trigonal AlB3P2As2 in P3m1, biaxially strained by +2% in the (0001) plane; PBEsol; lowest optical phonon frequency at Γ (imaginary shown as negative) 67.11 cm^-1
trigonal Al2C in P-3m1; PET-OMat-S (machine-learned potential); lowest optical phonon frequency at Γ (imaginary shown as negative) 77.46 cm^-1
Mg3ZnS4 in I-42m; r2SCAN; lowest optical phonon frequency at Γ (imaginary shown as negative) 115.2 cm^-1; relative permittivity εr (electronic contribution, averaged over directions) 4.116; directionally averaged long-wavelength refractive index 2.029; extraordinary minus ordinary refractive index 0.002
PtAg in P-6m2; EAM (force field); lowest optical phonon frequency at Γ (imaginary shown as negative) 70.58 cm^-1
tetragonal ScRh2NiB in P4/mmm; HSE06; lowest optical phonon frequency at Γ (imaginary shown as negative) 124.6 cm^-1
HfZrSe2Te2 in C2/m, -0.8% biaxial strain in the (100) plane; r²SCAN+D3(BJ); lowest optical phonon frequency at Γ (imaginary shown as negative) 62.08 cm^-1
V6Mo3ZnSn2 in Immm; MACE-MPA-0 (machine-learned potential); lowest optical phonon frequency at Γ (imaginary shown as negative) 70.50 cm^-1
tetragonal LiZn2ScO4 in I-42m; HSE06; lowest optical phonon frequency at Γ (imaginary shown as negative) 157.9 cm^-1
orthorhombic Al5N2P3 in Imm2, cell parameters taken from Al5N2As3; PBEsol; lowest optical phonon frequency at Γ (imaginary shown as negative) 122.8 cm^-1
trigonal Ge3N4 in P31c, biaxially strained by +2.4% in the (11-20) plane; r2SCAN; lowest optical phonon frequency at Γ (imaginary shown as negative) 120.7 cm^-1; relative permittivity εr (electronic contribution, averaged over directions) 4.930; directionally averaged long-wavelength refractive index 2.220 [expt.: unstrained Ge3N4 (Fd-3m): refractive index = 2.4 (Brillouin scattering combined with laser ultrasonics)]
Cu3Au-type MnNi3, biaxially strained by +0.8% in the (001) plane; MEAM (force field); lowest optical phonon frequency at Γ (imaginary shown as negative) 205.8 cm^-1
tetragonal HfO2, biaxially strained by -3% in the (110) plane; r2SCAN; lowest optical phonon frequency at Γ (imaginary shown as negative) 108.5 cm^-1; average κL at 300 K 7.670 W/mK; lattice thermal conductivity perpendicular to the c axis at 300 K 8.343 W/mK; lattice thermal conductivity κL along c at 300 K 6.322 W/mK; average lattice thermal conductivity of the isotopically pure crystal at 300 K 7.680 W/mK [expt.: unstrained HfO2 (monoclinic, P21/c): thermal conductivity = 1.67 W/(m K) (311 K); unstrained HfO2 (phase not stated): thermal conductivity = 1.73 W/(m K) (ceramic, density 9.0 g/cm3), thermal conductivity = 1.14 W/(m K) (298 to 698 K)]